Calculated properties

K2MgH4 (I4/mmm), +3.6% biaxial strain in the (001) plane / SevenNet-0 (machine-learned potential) / V/N: 16.6 Å³/atom [expt.: unstrained K2MgH4 (I4/mmm): volume = 15.82 Å³/atom (diffraction)]
La2AuAgAl6 (P4mm), +2% uniaxial strain along [010] / PBEsol / V/N: 20.8 Å³/atom
Bi3In5 (I4/mcm), at p = 2 GPa / r2SCAN / V/N: 27.8 Å³/atom
Zr2MoN3 (P-3m1) / SevenNet-l3i5 (machine-learned potential) / V/N: 11.6 Å³/atom